D03 AlCu₃, uniaxial [001] strain of +2% / AM05 / density of states within about 0.2 eV of the Fermi level: 0.265 states/eV per atom / mean Fermi velocity: 11.84 10⁵ m/s
rhombohedral Rh₃CoS₈ in R3̄m / r2SCAN+rVV10 (remark: without LO-TO splitting) / top optical phonon: 343 cm-1
monoclinic PbMnSr₂Te₄ in P2/m / DFT-r2SCAN / mean distance from the Mn site to its 6 nearest neighbours: 3.075 Å
monoclinic Ga₅InSe₅S in Cm / r2SCAN+D3(BJ) / mean electron mass: 0.15 m_e
CaAu2Se2 in P-3m1, on the lattice of CaAg2Se2 / DFT-r2SCAN / mean distance to the nearest neighbour: 2.753 Å / mean distance from the Au site to its 7 nearest neighbours: 2.824 Å
rhombohedral Ba₄As₂HBr in R3̄m, +3% equibiaxial strain in (0001), other strain components zero / DFT-r2SCAN / energy relative to the unstrained cell: 12.81 meV/atom / mean in-plane stress, positive in tension: 1.820 GPa
orthorhombic YCaC₄ in Cmmm, uniaxial [001] strain of +2% / DFT-PBEsol / volume: 14 Å³/atom
orthorhombic GaAuNi₂ in Cmmm / DFT-HSE06 / energy of formation: -0.2 eV/atom
alpha-germanium(II) telluride in R3m, uniaxial [11̄00] strain of +0.5% / MACE-MPA-0 (machine-learned potential) / volume: 29 Å³/atom; vs experiment: unstrained GeTe (Fm-3m): volume = 27.27 Å³/atom (diffraction)
6H-carborundum in P6₃mc, +2.4% equibiaxial strain in (0001), other strain components zero / GFN1-xTB (tight binding) / calculated smallest direct gap: 2.953 eV; vs experiment: unstrained SiC (cubic, F-43m): smallest direct gap = 6.0 eV (300 K)
KNaZn2As2 in P-3m1 / DFT-PBEsol / mean electron mass: 0.05 m_e
ZrCuGe in P63/mmc / HISS (remark: without LO-TO splitting) / top optical phonon: 272 cm-1
tetragonal Nb₂MoSi₂ in P4/mbm / PET-MAD-S 1.6 (machine-learned potential) / volume: 15 Å³/atom
cubic AlCoIrTi in F4̄3m / DFT-PBEsol / net moment: 0.2 μB/atom
trigonal SnHfSe₂Te₂ in P3m1 / rVV10 / density of states within about 0.2 eV of the Fermi level: 0.285 states/eV per atom / shear modulus (Hill average): 12.48 GPa / Young's modulus (Hill average): 32.88 GPa / elastic constant C11: 71.71 GPa / elastic constant C12: 27.90 GPa / elastic constant C13: 15.04 GPa
tetragonal WZr₄ in I4/m / r2SCAN+SOC / volume: 22 Å³/atom
tetragonal In₂AuTi in P4/mmm, uniaxial [001] strain of -1.2% / DFT-r2SCAN / volume: 19 Å³/atom
rhombohedral ThSrBr₆ in R3̄, (0001)-plane biaxial strain: +2% / B1WC / calculated smallest direct gap: 5.544 eV
rhombohedral Al₂In₃P₂Sb₃ in R3m, (0001)-plane biaxial strain: +1.5% / PBEsol0 / calculated band gap: 1.0 eV
trigonal Zn₂STe in P3m1, under uniaxial strain of +3% in the [112̄0] direction, other dimensions fixed / DFT-PBEsol / calculated band gap: 0.3 eV; vs experiment: unstrained ZnS0.5Te0.5 (alloy): band gap = 2.36 eV
orthorhombic TiGeSi₂O₈ in Immm / r2SCAN+D3(BJ) / mean electron mass: 1.19 m_e
MgHg4SeTe4 in Imm2 / DFT (LDA) (remark: doubtful: it includes the strain energy of another functional's geometry) / energy of formation: -0.3 eV/atom
tetragonal AgAsN₂ in I4̄2d / DFT-r2SCAN / energy of formation: 0.5 eV/atom
tetragonal HgPb₄S₃Se₂ in I4mm / optB86b-vdW / density of states within about 0.2 eV of the Fermi level: 0.126 states/eV per atom
hexagonal Mo₂P₃ in P6̄m2, (0001)-plane biaxial strain: +1.5% / HISS / density of states within about 0.2 eV of the Fermi level: 0.126 states/eV per atom / energy relative to the unstrained cell: 6.973 meV/atom / mean in-plane stress, positive in tension: 4.850 GPa
rhombohedral PbCoF₆ in R3̄ / DFT-HSE06 / largest spin moment on one atom: 3.238 μB
tetragonal Y₂SiS in P4/mmm, using the Y₂SiSe cell parameters / TM / calculated band gap: 0.0 eV
orthorhombic LaO₂ in Amm2 / DFT-HSE06 / lattice constant a: 4.297 Å / lattice constant b: 3.736 Å / lattice constant c: 11.55 Å / density: 6.122 g/cm³ / mean distance to the nearest neighbour: 2.064 Å / mean distance from La to its 4 nearest neighbours: 2.370 Å
monoclinic CdCu₂SiSTe₂Se in Cm / DFT-HSE06 / density: 5.365 g/cm³ / mean distance to the nearest neighbour: 2.373 Å / lattice constant a: 8.278 Å / lattice constant b: 8.424 Å / lattice constant c: 6.955 Å / β of the conventional cell: 126.0 °
rhombohedral Bi₂Ti₃ in R3̄m / PET-OMat-S (machine-learned potential) (remark: without LO-TO splitting) / top optical phonon: 226 cm-1
trigonal Mo₂WO₈ in P3̄m1, (0001)-plane biaxial strain: +1.5% / PBEsol+DMFT / largest lasting moment of a d shell in the paramagnet: 0.090 μB / largest instantaneous moment of a d shell: 1.592 μB / mass enhancement of the quasiparticles: 1.070
In4AlN5 in R3m / DFT-r2SCAN / calculated band gap: 0.3 eV